DFT results

YSc2Al [Immm] by DFT-r2SCAN -> magnetization M 0.0 μ_B/atom
Cu2InSe2S [Cmc21] by DFT-r2SCAN -> ρ 5.46 g/cm3, signed distance to the hull of all other phases (positive above) 12 meV per atom, E<sub>coh</sub> 3.50 eV/atom, DOS at E<sub>F</sub> 0.47 per eV per atom
Sc<sub>3</sub>SiN<sub>2</sub> [P6<sub>3</sub>/mmc, #194] by DFT-r2SCAN -> modulus of rigidity (G) 114 GPa, Young's modulus of elasticity 275 GPa
perovskite ScLaO<sub>3</sub>(100) surface by DFT-r2SCAN -> ionisation energy 5.8 eV
C<sub>6</sub>F<sub>8</sub>(100) surface [P2<sub>1</sub>/c, #14] by r2SCAN+D4 -> surface energy γ 0.1 J/m²
ZnMn<sub>6</sub>GeN<sub>2</sub>(001) surface [P4/mmm, #123] by DFT-r2SCAN -> surface energy γ 1.1 J/m²
AlYCO [P6<sub>3</sub>mc, #186] by DFT-r2SCAN -> mean atomic volume 13 Å³/atom
NiCu<sub>2</sub>SiO<sub>5</sub> [C2/m, #12] by r2SCAN+U -> mean atomic volume 11 Å³/atom
Mo<sub>7</sub>La<sub>7</sub>O<sub>30</sub> [R-3, #148] by PBEsol+DMFT at 600 K -> fraction of states at the poorer edge of the gap from a single magnetic species in dynamical mean-field theory 2 %
Be<sub>2</sub>BaP<sub>2</sub> [I4/mmm, #139] by DFT-r2SCAN -> modulus of rigidity (G) 50 GPa, Young's modulus of elasticity 123 GPa
AlMnFe<sub>2</sub> [I4/mmm, #139] by DFT-r2SCAN -> mean atomic volume 13 Å³/atom
CoCu<sub>2</sub>Sr<sub>2</sub>O<sub>2</sub>S<sub>2</sub> [I4/mmm, #139] by DFT-r2SCAN -> modulus of rigidity (G) 45 GPa, Young's modulus of elasticity 115 GPa
ordered Ga<sub>0.25</sub>Al<sub>0.75</sub>N [Pm, #6] by DFT-r2SCAN -> modulus of rigidity (G) 128 GPa, Young's modulus of elasticity 319 GPa
Cu<sub>3</sub>Dy<sub>2</sub>KS<sub>5</sub> [Cmcm, #63] by r2SCAN+rVV10 (remark: 4f moments left out) -> magnetization M 0.0 μ_B/atom
Mn<sub>12</sub>Ge<sub>5</sub> [R32, #155] by DFT-r2SCAN -> ρ 6.78 g/cm3, signed distance to the hull of all other phases (positive above) 27 meV per atom, E<sub>coh</sub> 3.56 eV/atom, DOS at E<sub>F</sub> 0.62 per eV per atom
Sc<sub>4</sub>SiN<sub>3</sub> [P2<sub>1</sub>/m, #11], treated as non-magnetic by DFT-HSE06 -> calculated energy band gap 0.0 eV
RhSc<sub>3</sub>C<sub>4</sub> [C2/m, #12] by DFT-r2SCAN -> compression modulus 190 GPa
IrY<sub>2</sub>Ge<sub>2</sub> [C2/m, #12] by the RPA on a reaction (on r2SCAN's orbitals) -> energy cost of releasing solid yttrium in the random phase approximation 1.65 eV per Y atom
ZrMgN<sub>2</sub> [I4<sub>1</sub>/amd, #141] by the RPA on formation and cohesion (on r2SCAN's orbitals) -> cohesive energy in the random-phase approximation 5.74 eV/atom
Ti<sub>10</sub>Si<sub>3</sub>As<sub>3</sub> [P-62m, #189] by DFT-r2SCAN -> compression modulus 142 GPa
HgAg<sub>2</sub>GeTeSe<sub>3</sub> [Cm, #8] by DFT-HSE06 -> calculated energy band gap 0.4 eV
Heusler SnMnCu<sub>2</sub> by DFT-r2SCAN -> mean atomic volume 15 Å³/atom [observed: volume 14.72 Å³/atom (diffraction)]
GaMn<sub>2</sub>Ge [I4mm, #107] by DFT-r2SCAN -> magnetization M 0.0 μ_B/atom
D019 AlTi<sub>3</sub> by DFT-r2SCAN -> modulus of rigidity (G) 65 GPa, Young's modulus of elasticity 165 GPa [observed: shear modulus 59 GPa, Young's modulus 145 GPa (polycrystal, 298 K, stoichiometric binary)]